Simulation summary

Crystal	Space group	System	Method	Remark	Result	lab value
rhombohedral Y3Mg2N4Cl	R-3m, no. 166	-	HSE06	-	calculated band gap 1.8 eV	-
monoclinic Fe2O3	C2/c, no. 15	-	r2SCAN+U	-	E_form -1.6 eV per atom	Fe2O3 (hematite, R-3c): formation enthalpy = -196.5 kcal/mol (298 K)
orthorhombic LiBaBr2Cl	Cmcm, no. 63	-	HSE06	-	calculated smallest direct band-gap energy Eg,dir 5.51 eV	-
tetragonal Mn4CuGa3	I4/mmm, no. 139	-	r2SCAN	-	E_form -0.2 eV per atom	-
tetragonal AgAl3Te5	P-4, no. 81	-	r2SCAN+rVV10	-	net spin moment 0.0 μB per atom	-
tetragonal LiPt2Ga4	P4/mmm, no. 123	-	r2SCAN	-	E_form -0.5 eV per atom	-
triclinic Li2CoW2O8	P-1, no. 2	-	r2SCAN+U	-	max. atomic moment 2.61 Bohr magnetons; Js 0.00 T; FM stabilisation energy against the most favourable competing order -3 meV per magnetic atom	-
trigonal SrGaGeH	P3m1, no. 156	-	PBE	-	E_form -0.5 eV per atom	-
tetragonal Cs2KZrOF5	I4mm, no. 107	-	r2SCAN	-	calculated density 4.19 g/cm³; decomposition energy (negative if stable) -5 meV per atom; cohesive energy 4.90 eV per atom	-
monoclinic RbFeS2	C2, no. 5	-	r2SCAN	-	cell volume per atom 26 Å³ per atom	-
orthorhombic SmSb2Te	Cmcm, no. 63	-	r2SCAN	4f moments left out	net spin moment 0.0 μB per atom	-
LiWSe2	P-1	-	r2SCAN	-	incompressibility 75 GPa	-
Pa2O4S	R-3m	gap: HSE06, wavelength: 589, thickness: 500	r2SCAN with independent particles and HSE06's gap, at 589 nm	-	n at 589 nm (for ħω < direct Eg) 3.17; double refraction at 589 nm (if that is longer than the direct-gap wavelength) 0.017	-
monoclinic Cr3O5	C2/c, no. 15	-	r2SCAN+U	-	E_form -2.3 eV per atom	-
trigonal Mn2C	P-3m1, no. 164	-	r2SCAN	-	net spin moment 1.7 μB per atom	-
LaIr2Al2	I4/mmm	-	r2SCAN	-	cell volume per atom 19 Å³ per atom	-
orthorhombic Cs3YSb2	Ibam, no. 72	-	HSE06	-	calculated band gap 1.3 eV	-
tetragonal ZrTa2ReOs2	P4/mmm, no. 123	-	r2SCAN	-	calculated density 17.10 g/cm³; decomposition energy (negative if stable) 28 meV per atom; cohesive energy 8.05 eV per atom; D(EF) 0.41 per eV per atom	-
tetragonal NpMn2Ge2	I4/mmm, no. 139	-	PBE	-	calculated density 9.73 g/cm³; decomposition energy (negative if stable) -6 meV per atom; cohesive energy 4.28 eV per atom; D(EF) 1.26 per eV per atom	-
AcCoO3	Imma	-	r2SCAN+U	-	max. atomic moment 2.03 Bohr magnetons; Js 0.39 T; magnitude of the spin polarization at the Fermi level 100 %; FM stabilisation energy against the most favourable competing order 45 meV per magnetic atom	-
tetragonal Ba2Ag2NiO2S2	I4/mmm, no. 139	-	r2SCAN linear response	-	magnon band width W_mag (linear-response method) 93 meV; Curie-Weiss temperature from linear response -310 K; spin-wave velocity (linear response) 41.1 km/s	-
tetragonal LaBi2O4Cl	P4/mmm, no. 123	-	HSE06	-	calculated smallest direct band-gap energy Eg,dir 2.69 eV	LaBi2O4Cl (P21/c): band gap = 2.79 eV (powder, optical absorption edge)
orthorhombic SrLu2O2F4	Aea2, no. 41	-	r2SCAN+rVV10	-	calculated density 7.29 g/cm³; decomposition energy (negative if stable) 9 meV per atom; cohesive energy 6.48 eV per atom	-
ScNiSi2	Cmcm	-	PBE	-	cell volume per atom 15 Å³ per atom	-